Computed values

Crystal & Space group & System & Theory & Remark & Result & experiment \\
\hline
trigonal Sn₂Pt₃Se₁₀ & #164 & - & DFT (LDA) & - & density of states within about 0.4 eV of the Fermi energy 0.218 states/eV per atom & - \\
monoclinic GeSiN₂O & #4 & - & DFT-PBE & - & V/N 13.2 Å3/atom & - \\
cubic Cd₂AuAg & #225 & - & DFT-PBEsol & without LO-TO splitting & top zone-centre optical mode 133 cm-1 & - \\
Na2MgSn & P63/mmc & -1% uniaxial strain along [0001] & DFT-PBEsol & - & lattice constant a 5.024 Å; lattice parameter c 9.859 Å; mass density 2.913 g/cm³; average nearest-neighbour interatomic distance 3.073 Å; shortest bond length from Mg to its first coordination sphere 2.900 Å; longest center-to-vertex distance in the Mg coordination polyhedron 2.900 Å & unstrained Na2MgSn (P63/mmc): a = 5.049, c = 10.095 Å (single crystal, single-crystal X-ray diffraction) \\
tetragonal Zr₂TiMoN₄ & #119 & +2% biaxial strain parallel to (001) & DFT-PBEsol & - & V/N 11.1 Å3/atom & - \\
cubic Rb₄TiSe₄ & #215 & - & DFT-HSE06 & - & calculated bandgap energy 3.21 eV & - \\
monoclinic TiSi₂O₆ & #5 & +0.75% biaxial strain parallel to (001) & r2SCAN+D3(BJ) & - & elastic strain energy 0.318 meV/atom; average in-plane stress (tensile positive) 0.489 GPa & - \\
orthorhombic CoCuZn₄Hg₄ & #35 & -1.2% [100] uniaxial strain & SevenNet-0 (machine-learned potential) & - & V/N 20.8 Å3/atom & - \\
Ga2Al4NP5 & P3m1 & - & PET-OMAD-S (machine-learned potential) & - & C44 35.92 GPa & - \\
tetragonal cupric sulfide & #131 & -1% [110] uniaxial strain & MACE-MPA-0 (machine-learned potential) & - & V/N 18.0 Å3/atom & unstrained CuS (P63/mmc): volume 16.82 Å³/atom (55 K, diffraction) \\
hexagonal La₅Sn₃ & #193 & +1% biaxial strain parallel to (10-10) & MACE-MPA-0 (machine-learned potential) & - & elastic strain energy 1.032 meV/atom; average in-plane stress (tensile positive) 0.546 GPa & - \\
triclinic In₂AlGaSe₆ & #1 & - & DFT-PBE & - & electron band mass 0.15 m₀ & - \\